Calculations on LaAu2Li2 (No. 139) (-1.6% biaxial strain parallel to (001)) with PBEsol+D3(BJ) yield a density of states N(E) averaged over approximately E_F ± 0.2 eV of 0.456 states/eV per atom, an E_strained − E_unstrained of 3.124 meV atom⁻¹ and an average in-plane normal stress (+ tensile, − compressive) of -1.628 GPa. Calculations on NbMo3 (No. 71) with DFT (LDA) yield a theoretical electronic band gap of 0.00 eV. Calculations on Ir3Co4 (No. 71) with DFT (PBEsol) yield a lattice constant a of 2.606 Å, a lattice constant b of 3.544 Å, a unit cell dimension c of 18.02 Å, a theoretical density of 16.20 g/cm³, a mean nearest-neighbour distance of 2.529 Å and a shortest Co nearest-neighbour distance of 2.511 Å. With DFT (r2SCAN), we obtain for KCr2F7 (No. 65) (remark: not the ground state) a volume per atom of 12.8 Å3/atom. Calculations on Ag2Ga2SSe3 (No. 1) with DFT (r2SCAN) yield a theoretical electronic band gap of 1.04 eV. Calculations on Sr2Ag2PSb (No. 187) (1.5 GPa) with HSE12 yield a volume per atom of 25.4 Å3/atom. With DFT (PBEsol), we obtain for ScMnGa (No. 129) a theoretical density of 5.689 g/cm³, a mean nearest-neighbour distance of 2.593 Å, a lattice constant a of 3.813 Å, a unit cell dimension c of 6.810 Å and an average nearest-neighbor distance at the 9-coordinate Ga site of 2.670 Å. With DFT (LDA), we obtain for Au2Pb5 (No. 166) (1.5 GPa) a density of states N(E) averaged over approximately E_F ± 0.2 eV of 0.523 states/eV per atom. With DFT (PBEsol), we obtain for BeMg2SeTe2 (No. 44) (+2.4% biaxial strain parallel to (010)) a strong-absorption onset (α = 10 μm⁻¹) of 3.306 eV, a R at 589 nm of 23.57 %, a 589 nm refractive index of 2.885, an extinction coefficient k at 589 nm of 0.073, a 193 nm refractive index of 1.483 and an extinction coefficient k at 193 nm of 2.374. With DFT (r2SCAN), we obtain for La2NiPtO6 (No. 12) (up-up-down spin configuration) a theoretical electronic band gap of 1.74 eV. Calculations on GaBNSb (P3m1) with rev-vdW-DF2 yield a density of states N(E) averaged over approximately E_F ± 0.4 eV of 0.154 states/eV per atom. With OFR2, we obtain for IrSn (No. 221) a density of states N(E) averaged over approximately E_F ± 0.2 eV of 1.044 states/eV per atom, an average electron speed at the Fermi level of 3.993 10⁵ m/s and a structural energy difference relative to the P63/mmc form of 374.0 meV atom⁻¹. With DFT (PBEsol), we obtain for TiCu2Al (No. 221) a formation energy of -0.21 eV atom⁻¹. Calculations on CO2 (No. 167) (2 GPa) with HSE06+D3 yield a volume per atom of 12.9 Å3/atom. Experimentally, CO2 (Pa-3) at ambient pressure has a volume of 14.82 Å³/atom (150 K, diffraction). Calculations on MnCo4Ni4 (I4/mmm) with DFT (r2SCAN) yield a lowest zone-center optical phonon frequency (negative if imaginary) of 160.2 cm^-1. Calculations on TiZr3S4Se4 (P3m1) with DFT (LDA) yield a density of states N(E) averaged over approximately E_F ± 0.4 eV of 0.480 states/eV per atom. Calculations on Zr4RhCo (No. 97) with DFT (PBEsol) yield a volume per atom of 18.4 Å3/atom. Calculations on Ni4In3Sn3Sb2 (R3m) with MACE-MPA-0 (machine-learned potential) yield a single-crystal elastic constant C44 of 36.03 GPa, a ν_H of 0.325, a polycrystalline P-wave velocity of 3.772 km s⁻¹, a transverse sound velocity v_t of the polycrystalline aggregate of 1.920 km s⁻¹ and a θ_D from elastic constants of 233.3 K. Calculations on Pd7Cd (No. 225) with PET-MAD-S 1.6 (machine-learned potential) yield a polycrystalline P-wave velocity of 4.335 km s⁻¹, a transverse sound velocity v_t of the polycrystalline aggregate of 1.953 km s⁻¹ and a θ_D from elastic constants of 264.0 K. Calculations on Pt2CuAl4 (No. 12) with MS-B86bl yield a density of states N(E) averaged over approximately E_F ± 0.2 eV of 0.295 states/eV per atom. Calculations on HfVS3Te (No. 156) (+3% biaxial strain parallel to (0001)) with r2SCAN+rVV10 yield a strain component in the direction normal to (0001) of -1.786 %. With vdW-DF2, we obtain for MgLa4Ag2Zn (No. 166) (cell parameters taken from MgSc4Ag2Zn) a density of states N(E) averaged over approximately E_F ± 0.2 eV of 0.963 states/eV per atom. With WC, we obtain for CdHfF6 (No. 148) a theoretical electronic band gap of 5.85 eV. With DFT (r2SCAN), we obtain for Zr12Al5GaN6 (No. 189) a volume per atom of 16.4 Å3/atom. With DFT (r2SCAN), we obtain for Mn2Co3Ni5 (No. 123) (cell parameters taken from Mn2Pt3Ni5) a magnetic moment per atom of 1.72 μ_B/atom. Calculations on Al4PAsSb2 (No. 8) (uniaxial [001] strain of +1.5%) with hybrid DFT (HSE06) yield a theoretical electronic band gap of 1.49 eV. With DD-PBE0, we obtain for C6H18N8O6Te2 (No. 2) a theoretical electronic band gap of 4.32 eV. Calculations on TiNb3CrN5 (No. 44) with DFT (r2SCAN) yield a volume per atom of 10.2 Å3/atom. Calculations on In7NP6 (No. 160) with DFT (r2SCAN) yield a formation energy of -0.25 eV atom⁻¹. Calculations on Pb2Cd4SSe5 (No. 156) with r2SCAN+rVV10 yield a theoretical electronic band gap of 1.11 eV. Calculations on WCd12 (No. 204) with DFT (r2SCAN) yield a density of states N(E) averaged over approximately E_F ± 0.4 eV of 0.368 states/eV per atom. With rVV10, we obtain for C2H4N2O2 (No. 14) (1.5 GPa) a m_e* of 1.21 m0.